How well do first-principles methods describe MgBaSi (P4/nmm)?

Lattice constant c. Calculations give 7.856 Å with r2SCAN meta-GGA and 7.753 Å with DFT (PBEsol). In the lab it is 7.87 Å (anti-PbFCl type).

Lattice constant a. Calculations give 4.589 Å with DFT (PBEsol) and 4.644 Å with r2SCAN meta-GGA. In the lab it is 4.61 Å (anti-PbFCl type).

Density. Calculations give 3.78 g/cm³ with rev-vdW-DF2, 3.75 g/cm³ with r2SCAN+rVV10, 3.85 g/cm³ with DFT (PBEsol), 3.7 g/cm³ with DFT (PBE), 3.8 g/cm³ with optB86b-vdW and 3.706 g/cm³ with r2SCAN meta-GGA. Experiment gives 3.76 g/cm³ (anti-PbFCl type, from cell volume, X-ray) and 3.81 g/cm³ (anti-PbFCl type, directly measured density).

Volume. Calculations give 27.46 Å³/atom with DFT-LDA, 27.43 Å³/atom with AM05, 27.75 Å³/atom with rev-vdW-DF2, 28.4 Å³/atom with DFT (PBE), 27.33 Å³/atom with PET-OMAD-S (machine-learned potential), 27.64 Å³/atom with optB86b-vdW, 28.6 Å³/atom with LAK, 27.21 Å³/atom with DFT (PBEsol), 28.59 Å³/atom with MACE-MPA-0 (machine-learned potential), 27.45 Å³/atom with WC, 27.97 Å³/atom with r2SCAN+rVV10 and 28.32 Å³/atom with r2SCAN meta-GGA. In the lab it is 27.88 Å³/atom (diffraction).